DFT results

| crystal | space group | case | method | remark | result | observed |
|---|---|---|---|---|---|---|
| Hg3Se4Tl2 | No. 15 | - | DFT-HSE06 | - | formation enthalpy -0.35 eV/atom | - |
| columbite CoNb2O6 | - | - | r²SCAN+D4 | - | formation enthalpy -2.59 eV/atom | - |
| 1T-PdTe2 | - | - | PBE+D3 | - | average volume per atom 23.9 A^3/atom | volume = 23.90 Å³/atom (113 K, diffraction) |
| InKS2 | No. 15 | - | revPBE+D3 | - | formation enthalpy -1.01 eV/atom | - |
| trirutile NiO6Ta2 | - | - | revPBE | in its own antiferromagnetic order | magnetization M 0.00 μ_B/atom | - |
| LiZnN | F-43m | on the r2SCAN structure | G0W0 from r²SCAN, plus r²SCAN's shift by spin-orbit coupling | - | theoretical bandgap 1.99 eV | band gap = 1.98 eV (photoacoustic spectroscopy) |
| crocoite (CrO4Pb) | - | - | vdW-DF-cx | - | incompressibility 50 GPa | bulk modulus = 57 GPa (powder, 295 K, X-ray diffraction in a diamond cell) |
| GeIn2Na2Se6 | No. 9 | - | r²SCANh | - | theoretical bandgap 2.51 eV | optical gap = 2.47 eV (at an unstated temperature) |
| cotunnite-type CaH2 | - | - | OFR2 | - | formation enthalpy -0.64 eV/atom | formation enthalpy = -45.1 kcal/mol (orthorhombic, C29 type) |
| hexagonal Br3La | - | - | vdW-DF2 | - | average volume per atom 34.1 A^3/atom | volume = 30.98 Å³/atom (diffraction) |
| grossite (Al4CaO7) | - | - | MS2 | - | formation enthalpy -3.15 eV/atom | formation enthalpy = -950.7 kcal/mol (298 K) |
| Ge3La5 | No. 193 | - | DFT-PBEsol | - | lattice parameter a 8.920 angstrom; unit cell dimension c 6.756 angstrom | a = 8.958, c = 6.795 Å (Mn5Si3 type, x-ray diffraction) |